Simulation summary

| Crystal | Symmetry | System | Method | Remark | Result | experiment |
|---|---|---|---|---|---|---|
| phenacite-type Ge3N4 | - | +0.8% uniaxial deformation along [0001] | HSE06@PBE | - | theoretical band gap 3.2 eV | - |
| Al5P4As | I-4 | +1.2% uniaxial deformation along [001] | r²SCAN | - | V/N 21 A^3/atom | - |
| Zr3HfC2Ge2 | Cmm2 | - | SevenNet-0 (machine-learned potential) | doubtful: it relaxed to a cell whose proportions differ from the given one's by over 8% | ΔH_f -0.2 eV atom⁻¹ | - |
| GaInN2 | P3m1 | - | GFN1-xTB (tight binding) | without LO-TO splitting | ω_max(Γ) 465 cm^-1 | - |
| ZnMg2N2 | P-3m1 | - | PBE | without LO-TO splitting | ω_max(Γ) 519 cm^-1 | - |
| NiBr2 | R-3m | biaxial ε_∥ = +2.4%, (0001) plane | r²SCAN+rVV10 | - | highest spin magnetic moment among all atomic sites 1.517 μ_B; energy relative to the unstrained structure 8.775 meV per atom; mean in-plane stress σ_∥ (positive = tensile) 2.490 GPa | unstrained NiBr2 (CdCl2 type, R-3m): ordered moment 2 μB (for Ni) |
| BiTlBr4 | Cmmm | - | PBEsol | - | theoretical band gap 1.1 eV | - |
| Cr3Rh2Sn2 | P63/mmc | - | PBE | - | total magnetic moment per atom 0.0 μB per atom | - |
| GaB4N3P2 | R3m | biaxial ε_∥ = +1%, (0001) plane | GFN1-xTB (tight binding) | - | V/N 10 A^3/atom | - |
| PbRuCa2O6 | P4/mmm | - | PBEsol | - | electronic DOS in a window of about ±0.2 eV centered on the Fermi energy 0.328 states/eV per atom; spin polarisation in the vicinity of the Fermi level -81.17 %; highest spin magnetic moment among all atomic sites 1.579 μ_B | - |
| Si2CGe | P3m1 | - | PBEsol | - | electronic DOS in a window of about ±0.2 eV centered on the Fermi energy 0.189 states/eV per atom | - |
| CuAu-ordered GaInSb2 | P-4m2 | - | CHGNet 0.3.0 (machine-learned potential) | - | wavenumber of the lowest-lying optical phonon at the Brillouin zone centre (negative if imaginary) 38.26 cm^-1 | - |
| Hf3V2S2Se8 | P3m1 | +0.8% uniaxial strain along [1-100] | PBE+D3(BJ) | doubtful: the run may have ended in a false, metastable or unconverged electronic or spin state | total magnetic moment per atom 0.1 μB per atom | - |
| MoSSe | P-3m1 | -4.5% biaxial strain in the (0001) plane | MACE-MPA-0+D3(BJ) (machine-learned potential) | without LO-TO splitting | ω_max(Γ) 446 cm^-1 | MoSSe (Janus 2H-type monolayer, P3m1): highest zone-centre phonon 441 cm⁻¹ (monolayer, 298 K, Raman) |
| Ta2Co3Si4 | P-3m1 | - | PBE | doubtful: it includes the strain energy of another functional's geometry | ΔH_f -0.3 eV atom⁻¹ | - |
| ZrSi3C2Ge2 | R3m | at 16 GPa | PBEsol | - | V/N 13 A^3/atom | - |
| SnGe2S3 | I4/mmm | on the lattice of SnGe2Se3 | PBEsol | without LO-TO splitting | ω_max(Γ) 207 cm^-1 | - |
| M'-TaYO4 | P2/c | +1% uniaxial deformation along [001] | PET-OMAD-S (machine-learned potential) | - | energy relative to the unstrained structure 0.865 meV per atom; uniaxial stress (tension positive) 2.316 GPa | - |
| MgZn3O4 | R3m | +3% uniaxial strain along [1-100], other dimensions held | PBEsol | - | orientationally averaged effective hole mass (harmonic average) 0.530 m_e; energy relative to the unstrained structure 6.686 meV per atom; uniaxial stress (tension positive) 6.265 GPa | - |
| Al12Ti | Im-3 | - | revTPSS | - | theoretical band gap 0.0 eV | - |
| La2ScV | Pmm2 | - | PBE+rVV10L | - | electronic DOS in a window of about ±0.2 eV centered on the Fermi energy 1.197 states/eV per atom; mean carrier speed at the Fermi energy 2.293 10⁵ m/s; spin polarisation in the vicinity of the Fermi level -14.82 %; highest spin magnetic moment among all atomic sites 1.995 μ_B | - |
| Fe5Co4Pd | P4/m | -2.4% uniaxial strain along [110] | PBEsol | - | V/N 11 A^3/atom | - |
| Ga2InAs2Sb | P3m1 | - | PBEsol | without LO-TO splitting | ω_max(Γ) 245 cm^-1 | - |
| Sb2O5 | P21/c | - | SCAN | - | effective mass of electrons 0.24 m_e | - |